L12 Pt3Sn [Pm-3m] (+2% biaxial strain in the (001) plane, other dimensions held) was studied in r2SCAN+SOC, where its calculated VBM–CBM gap equals 0.00 eV.
Within PET-OMAD-S (machine-learned potential), antifluorite Li2S [Fm-3m] (at 5 GPa) is found to have a G_Hill of 40.36 GPa, a Young's modulus E in the Hill approximation of 99.09 GPa, an elastic tensor component C11 of 110.0 GPa, an elastic tensor component C12 of 35.90 GPa, an elastic tensor component C44 of 42.74 GPa and a Poisson's ratio (Hill) of 0.228.
Within DFT (PBEsol), antifluorite Na2S [Fm-3m] (at 4 GPa) (remark: doubtful) is found to have a mh* (harmonic average over directions) of 0.945 m₀.
In experiments on Sn (alpha-Sn, diamond structure, Fd-3m), the highest zone-centre phonon is 197 cm⁻¹ (film, Raman spectroscopy). diamond cubic Sn was studied in MACE-MPA-0 (machine-learned potential) (remark: without LO-TO splitting), where its highest-frequency Γ mode without LO–TO splitting equals 158 cm-1.
Within DFT (r2SCAN), D022 TiAl3 [No. 139] (+2% strain applied along the [110] axis) is found to have a mean density of states in a window of roughly ±0.2 eV centred on EF of 0.437 states/eV per atom, an average Fermi velocity of 4.719 10⁵ m/s, a directionally averaged bare plasma frequency of 4.340 eV, a ρ × λ (directional average) of 14.13 10⁻¹⁶ Ω m², an E_strain of 5.172 meV per atom and a uniaxial stress (tension positive) of 5.161 GPa.
As measured, Co2P (rhomb, Pnma) has a formation enthalpy of -187.4 kJ/mol (298 K). Co2P [No. 225] was studied in DFT (PBE), where its ΔEf equals -0.59 eV/atom.
ordered LiIn0.5Ga0.5Te2 [No. 82] was studied in PET-OMAD-S (machine-learned potential), where its volume per atom equals 30.9 Å3/atom.
Within PET-OMat-S (machine-learned potential), HfSnTiN3 [No. 107] is found to have a ΔEf of -0.83 eV/atom.
ordered Ga0.25Al0.75As [No. 215] was studied in PET-OMAD-S (machine-learned potential), where its K0 equals 66 GPa.
Within DFT (PBE), TaNbC [No. 156] is found to have a mean density of states in a window of roughly ±0.2 eV centred on EF of 0.287 states/eV per atom.
Within PBE+D3(BJ), Al2NP [No. 160] is found to have a G_Hill of 57.69 GPa, a Young's modulus E in the Hill approximation of 148.3 GPa, an elastic tensor component C11 of 190.8 GPa, an elastic tensor component C12 of 64.31 GPa, an elastic tensor component C13 of 65.76 GPa and an elastic tensor component C33 of 277.0 GPa.
AlBNAs [No. 160] (-1% (0001) biaxial strain) was studied in DFT (PBEsol), where its lattice strain perpendicular to the (0001) planes equals 0.299 %.